Computed values

Task: estimate the HSE06 result for PuSb in Fm-3m.
Answer: magnetization M 2.54 μB/atom
When it is measured, the saturation moment per atom is 0.34 μB (single crystal, 5 K, SQUID magnetization).

Task: estimate the HSE06 result for a neutral O vacancy (site 2 of 4) in Pb2HfTiO6 in Cm (30-atom cell) (remark: doubtful).
Answer: calculated width of the largest electronic gap close to EF 1.637 eV

Q: What does PET-OMAD-S+D3(BJ) (machine-learned potential) give for InSb3STe5 in Cm (remark: without LO-TO splitting)?
A: The ω_max(Γ) is 176 cm⁻¹.

Task: estimate the PBEsol result for a Cd4MnS4Se(100) slab in I-4 (slab thickness = 13.8 Å).
Answer: VBM depth below vacuum 5.22 eV

Task: estimate the r²SCAN result for Ca2Zn11CuGe4 in I4/mmm.
Answer: D(E) averaged from about 0.4 eV below to about 0.4 eV above EF 0.209 states/eV per atom and E_mix (ref. CaCu6Ge2 and CaZn6Ge2, both P4/mmm) -18.54 meV atom⁻¹

Task: estimate the r²SCAN result for a Ru4Co(10-11) slab in R-3m (slab thickness = 9.1 Å).
Answer: D(E) averaged from about 0.2 eV below to about 0.2 eV above EF 1.131 states/eV per atom, spin polarization near EF -0.55 % and maximum spin magnetic moment on a single atom 1.999 Bohr magnetons

Q: What does PBEsol give for the (100) surface of Ni2GaGe2 in Pmmn (4.0 Å film)?
A: The specific surface energy is 1.09 J m⁻².

Q: What does r²SCAN give for the point defect B_S (q = 0) (site 3 of 5) in Sr2B2S5 in P1 (calculated in a cell of 36 atoms)?
A: The average displacement of first-nearest-neighbor atoms away from the defect site is 0.046 angstrom and the largest atomic shift in the host crystal is 0.300 angstrom.

Task: estimate the PBEsol+DMFT result for YCu2O4 in I41/a.
Answer: largest local d moment surviving at long times in the paramagnet 0.325 Bohr magnetons, max. instantaneous d moment 0.864 Bohr magnetons and quasiparticle mass enhancement factor m*/mb 2.114

Q: What does r2SCAN+SOC give for a TiRh5Ga4(110) slab in P4/mmm (slab thickness = 4.2 Å)?
A: The D(E) averaged from about 0.2 eV below to about 0.2 eV above EF is 0.629 states/eV per atom.

Q: What does HSE06 give for the (11-20) surface of ScPtNiGa in P63mc (10.4 Å film)?
A: The workfunction is 4.22 eV.

Q: What does PBEsol give for Cs4MgAs2 in R-3m?
A: The ΔEf is -0.40 eV/atom.

Task: estimate the r²SCAN result for a Ra2PbTeO6(110) slab in Fm-3m (slab thickness = 9.2 Å).
Answer: VBM depth below vacuum 4.94 eV

Q: What does LDA give for CsRbNbVN4 in F-43m?
A: The volume is 18.8 A^3/atom.

Task: estimate the LDA result for the (10-10) surface of CaAg2Ga in R-3m (5.2 Å film) (remark: doubtful).
Answer: D(E) averaged from about 0.2 eV below to about 0.2 eV above EF 0.515 states/eV per atom

Q: What does PBEsol+D3(BJ) give for the (010) surface of NaPSe3 in C2/m (7.7 Å film)?
A: The VBM depth below vacuum is 4.44 eV.

Task: estimate the HSE06 result for a ZnO(11-20) slab in R3m (slab thickness = 4.8 Å).
Answer: VBM depth below vacuum 6.77 eV
Experimentally, ZnO (P63mc) has an ionisation energy of 7.82 eV (photothreshold).

Task: estimate the MS1 result for a L12 YPd3(111) slab in Pm-3m (slab thickness = 4.7 Å).
Answer: D(E) averaged from about 0.2 eV below to about 0.2 eV above EF 0.543 states/eV per atom

Q: What does PET-MAD-S 1.6 (machine-learned potential) give for the point defect Kr_i (q = 0) in Y5TeSe5 in P-1 (33-atom cell, chemical potentials of the pure elements)?
A: The energy of formation is 2.27 eV.

Q: What does DSH give for the point defect Be_i (q = 0) in BeAgVO4 in I-4 (calculated in a cell of 35 atoms) (remark: doubtful)?
A: The calculated width of the largest electronic gap close to EF is 4.434 eV.

Q: What does LDA give for HfTe2Cl2 in C2/m (remark: doubtful: it includes the strain energy of another functional's geometry)?
A: The ΔEf is -1.21 eV/atom.

Task: estimate the r²SCAN result for a Ti5Ru4Rh(110) slab in P4/mmm (slab thickness = 4.3 Å).
Answer: workfunction 4.37 eV

Q: What does vdW-DF-cx give for an Al5P4Sb(010) slab in Cm (slab thickness = 7.9 Å)?
A: The conduction band minimum below the vacuum level is 4.38 eV.

Task: estimate the r2SCAN+SOC result for As substituting for Se in Cu2HfS2Se in P-1 (1 in 4) (remark: doubtful: it includes the strain energy of another functional's geometry).
Answer: substitution energy E_sub 1.26 eV

Q: What does r²SCAN give for the point defect H_i (q = 0) in Ta5Pd in P4/mmm (24-atom cell, chemical potentials of the pure elements)?
A: The energy of formation is -0.32 eV.

Q: What does PBEsol give for NaCuZr2F11 in P-1?
A: The maximum spin magnetic moment on a single atom is 0.749 Bohr magnetons.

Q: What does HSE06 give for the point defect Pd_Mg in MgB4 in Pnma (1 of 8 replaced)?
A: The calculated width of the largest electronic gap close to EF is 0.633 eV and the calculated gap between the highest occupied and lowest unoccupied levels is 0.000 eV.

Q: What does HSE06 give for a neutral Pd vacancy in Y2PdGa in P21/m (32-atom cell)?
A: The D(E) averaged from about 0.4 eV below to about 0.4 eV above EF is 0.531 states/eV per atom.

Q: What does BEEF-vdW give for the (010) surface of CuBSSe in Cc (10.8 Å film)?
A: The calculated energy gap is 1.37 eV.

Q: What does MEAM (force field) give for Pt5Al in Cmmm (remark: without LO-TO splitting)?
A: The ω_max(Γ) is 333 cm⁻¹.

Task: estimate the PBEsol+D3 result for the point defect Sr_Rb (8-fold site) in Rb2HgGeSe4 in I-4 (1 of 8 replaced) (remark: doubtful: it includes the strain energy of another functional's geometry).
Answer: substitution energy E_sub -0.39 eV

Task: estimate the MACE-MPA-0 (machine-learned potential) result for the point defect Hg_Zn (site 2 of 2) in Cd2Zn3S5 in C2 (1 of 9 replaced).
Answer: substitution energy E_sub 1.43 eV